Simulation summary

SrSbBiO6 (P312) (+3% uniaxial strain along [11-20]) was studied in GGA-PBEsol, where its volume equals 15.3 Å³ per atom.

rhombohedral Na$_2$SrPbI$_6$ (R3, No. 146) was studied in PET-OMat-S (machine-learned potential), where its volume equals 43.3 Å³ per atom.

Within PET-MAD-S 1.6 (machine-learned potential), tetragonal ordered Sc$_{0.5}$In$_{0.25}$Al$_{0.25}$N (P4mm, No. 99) is found to have a volume of 11.0 Å³ per atom.

Within GGA-PBEsol, trigonal Ga$_3$NPSb (P3m1, No. 156) is found to have a volume of 19.5 Å³ per atom.

Within MACE-MPA-0 (machine-learned potential), trigonal Li$_3$Ta$_2$BiO$_9$ (P$\bar{3}$m1, No. 164) is found to have a volume of 13.3 Å³ per atom.

Au9CdIn2 (P-3m1) was studied in HISS, where its volume equals 18.2 Å³ per atom.

Within MACE-MPA-0 (machine-learned potential), rhombohedral ordered Mg$_{0.2}$Zn$_{0.8}$S$_{0.6}$Se$_{0.4}$ (R3m, No. 160) is found to have a volume of 22.3 Å³ per atom.

ZrSc7Sb4 (I-42m) was studied in r²SCAN, where its volume equals 23.2 Å³ per atom.

Within r²SCAN+rVV10, trigonal NbMoSeTe$_3$ (P3m1, No. 156) (-3% (0001) biaxial strain) is found to have a volume of 24.2 Å³ per atom.

monoclinic Hf$_2$PtSe$_3$STe$_2$ (Cm, No. 8) was studied in rVV10, where its volume equals 25.9 Å³ per atom.

tetragonal GaAl$_6$Sb$_7$ (I$\bar{4}$m2, No. 119) was studied in LDA, where its volume equals 28.7 Å³ per atom.

Within GGA-PBEsol, trigonal ZnHg$_5$Se$_4$Te$_2$ (P3m1, No. 156) is found to have a volume of 29.6 Å³ per atom.

Within r²SCAN+rVV10, hexagonal Sc$_2$O (P6$_3$mc, No. 186) is found to have a volume of 15.4 Å³ per atom.

Y10PN (P2/m) was studied in r²SCAN, where its volume equals 29.3 Å³ per atom.

tetragonal CaPdNiP$_2$ (I$\bar{4}$m2, No. 119) (uniaxially strained by +3.6% along [001]) was studied in HSE, where its volume equals 15.6 Å³ per atom.

monoclinic ordered Cd$_{0.25}$Hg$_{0.75}$F$_2$ (Pm, No. 6) was studied in GGA-PBEsol, where its volume equals 12.8 Å³ per atom.

Within GGA-PBEsol, orthorhombic BaIn$_2$ (Imma, No. 74) (+1.5% (001) biaxial strain) is found to have a volume of 31.7 Å³ per atom.

Within MEAM (force field), L12 MnNi$_3$ (uniaxially strained by -2% along [110]) is found to have a volume of 11.2 Å³ per atom. Experimentally, unstrained MnNi3 (Pm-3m) has a volume of 11.60 Å³/atom (diffraction).

Within r²SCAN, hexagonal vanadium monophosphide (P6$_3$/mmc, No. 194) (from an initial WZ structure) is found to have a volume of 16.3 Å³ per atom. As measured, it has a volume of 13.62 Å³/atom (diffraction).

Hf2V2N3 (I4/mmm) was studied in GGA-PBEsol, where its volume equals 11.2 Å³ per atom.

cubic MgHf$_3$N (Pm$\bar{3}$m, No. 221) was studied in r²SCAN+SOC, where its volume equals 17.6 Å³ per atom.

Within rVV10, tetragonal elemental fluorine (I4/m, No. 87) (remark: doubtful: two programs disagree under rVV10) is found to have a volume of 15.4 Å³ per atom.

Within r²SCAN, hexagonal LiMg (P$\bar{6}$m2, No. 187) is found to have a volume of 21.3 Å³ per atom.

Cu3Au-type NbIr$_3$ was studied in SCAN, where its volume equals 14.3 Å³ per atom. Experimentally, NbIr3 (Pm-3m) has a volume of 14.72 Å³/atom (diffraction).

Within Stillinger-Weber (force field), monoclinic Cd$_5$ZnSeS$_3$Te$_2$ (Cm, No. 8) is found to have a volume of 27.3 Å³ per atom.

tetragonal Ba$_2$InO$_3$F (P4/nmm, No. 129) was studied in HSEsol, where its volume equals 16.8 Å³ per atom.

orthorhombic SnSi$_5$C$_6$ (Pmm2, No. 25) was studied in HSE, where its volume equals 11.1 Å³ per atom.

Within SevenNet-l3i5 (machine-learned potential), monoclinic ordered In$_{0.5}$Ga$_{0.5}$VO$_4$ (C2/m, No. 12) is found to have a volume of 13.2 Å³ per atom.

Within AM05, tetragonal LaPtGe$_2$Si (I4mm, No. 107) is found to have a volume of 19.1 Å³ per atom.

tetragonal Li$_2$ZnSnS$_4$ (I$\bar{4}$2m, No. 121) was studied in PET-OMAD-S (machine-learned potential), where its volume equals 20.7 Å³ per atom.

Within r²SCAN+rVV10, tetragonal Fe$_2$Co (I4/mmm, No. 139) (at p = 12 GPa) is found to have a volume of 10.8 Å³ per atom.

Within SCAN+rVV10, tetragonal arsenic(III) oxychloride (P4/nmm, No. 129) is found to have a volume of 15.6 Å³ per atom.